According to r²SCANh, CdS2O7 in P21/c has a volume per atom of 14.0 Å³ per atom.
According to DFT-r2SCAN, ZrRh₂Be in Fm3̄m, cubic has a volume per atom of 14.4 Å³ per atom.
According to DFT-r2SCAN, Pd(BF4)F3 in P2/c has a volume per atom of 14.1 Å³ per atom.
According to DFT-PBEsol, NiHfS₂ in P3m1, trigonal has a volume per atom of 16.3 Å³ per atom.
At the r²SCAN+U level, CsMoCl₃ in C2/c, monoclinic shows a volume per atom of 31.7 Å³ per atom.
According to DFT-r2SCAN, LuRu₃Si₂ in P6/mmm, hexagonal (spin polarization neglected) has a volume per atom of 15.7 Å³ per atom.
According to DFT-r2SCAN, CaMnZnSb₂ in P3̄m1, trigonal has a volume per atom of 25.9 Å³ per atom.
At the r²SCAN+rVV10 level, K₂PtI₄ in P4/mmm, tetragonal shows a volume per atom of 40.5 Å³ per atom.
As measured, ZnCN2 (I-42d) has a volume of 13.16 Å³/atom (293 K, diffraction). At the DFT-PBE level, ZnCN₂ in R3̄m, rhombohedral shows a volume per atom of 11.0 Å³ per atom.
In experiments on AgSbO3 (Fd-3m), the volume is 13.44 Å³/atom (298 K, diffraction). According to r²SCAN+U, ilmenite-type AgSbO₃ has a volume per atom of 13.8 Å³ per atom.
According to DFT-r2SCAN, Li₂OsO₃ in C2/m, monoclinic has a volume per atom of 8.6 Å³ per atom.
Measurements on Fe2SiS4 (Pnma) find a volume of 18.54 Å³/atom (diffraction). At the DFT-r2SCAN level, Fe₂SiS₄ in Fd3̄m, cubic (spin polarization neglected) shows a volume per atom of 15.2 Å³ per atom.
According to DFT-r2SCAN, half-Heusler LaPdBi has a volume per atom of 27.7 Å³ per atom.
According to r²SCAN+rVV10, Cs2MgRu(CN)6 in Fm-3m has a volume per atom of 18.6 Å³ per atom.
According to DFT-r2SCAN, GdNbReB6 in Pmma has a volume per atom of 10.1 Å³ per atom.
According to DFT-r2SCAN, LiV₃O₆ in C2, monoclinic has a volume per atom of 9.5 Å³ per atom.
Experiment gives NaBO2 (R-3c) a volume of 11.08 Å³/atom (diffraction). At the DFT-r2SCAN level, NaBO₂ in P2₁/c, monoclinic shows a volume per atom of 11.0 Å³ per atom.
At the r²SCAN+rVV10 level, TlHgBr3 in Pnma shows a volume per atom of 30.6 Å³ per atom.
At the r²SCAN+rVV10 level, Sc3SeBr7 in P3m1 shows a volume per atom of 28.7 Å³ per atom.
According to r²SCAN+U+rVV10, CoPO₃F in P6₃mc, hexagonal has a volume per atom of 11.2 Å³ per atom.
According to r²SCAN+rVV10, RbRhSn₃ in P6₃/mmc, hexagonal has a volume per atom of 25.4 Å³ per atom.
According to DFT-r2SCAN, LaEu₂UN₄ in Fmm2, orthorhombic has a volume per atom of 16.6 Å³ per atom.
According to r²SCAN+U, LiMnF4 in P-1 has a volume per atom of 16.3 Å³ per atom.
At the r²SCAN+rVV10 level, Ba₃Al₂C₁₂ in P6̄m2, hexagonal shows a volume per atom of 15.0 Å³ per atom.
According to DFT-r2SCAN, MnFeNi4Ga2 in R-3m has a volume per atom of 11.8 Å³ per atom.
At the DFT-PBE level, VMn2Rh in Fm-3m shows a volume per atom of 13.4 Å³ per atom.
Experiment gives Li2ZnSn (Fm-3m) a volume of 18.38 Å³/atom (diffraction). According to DFT-r2SCAN, Li2ZnSn in Fm-3m has a volume per atom of 16.7 Å³ per atom.
At the DFT-r2SCAN level, PdRh₂TiTe₆ in P3̄1c, trigonal shows a volume per atom of 24.5 Å³ per atom.
According to DFT-r2SCAN, K2AgF5 in C2 has a volume per atom of 18.9 Å³ per atom.
Measurements on Na2PtO3 (Fddd) find a volume of 11.17 Å³/atom (diffraction). According to DFT-r2SCAN, Na₂PtO₃ in Fddd, orthorhombic has a volume per atom of 11.1 Å³ per atom.
According to r²SCAN+D4, AuIF8 in P-1 has a volume per atom of 15.0 Å³ per atom.
According to DFT-r2SCAN, Mn₃FeSe₅ in P1, triclinic has a volume per atom of 24.9 Å³ per atom.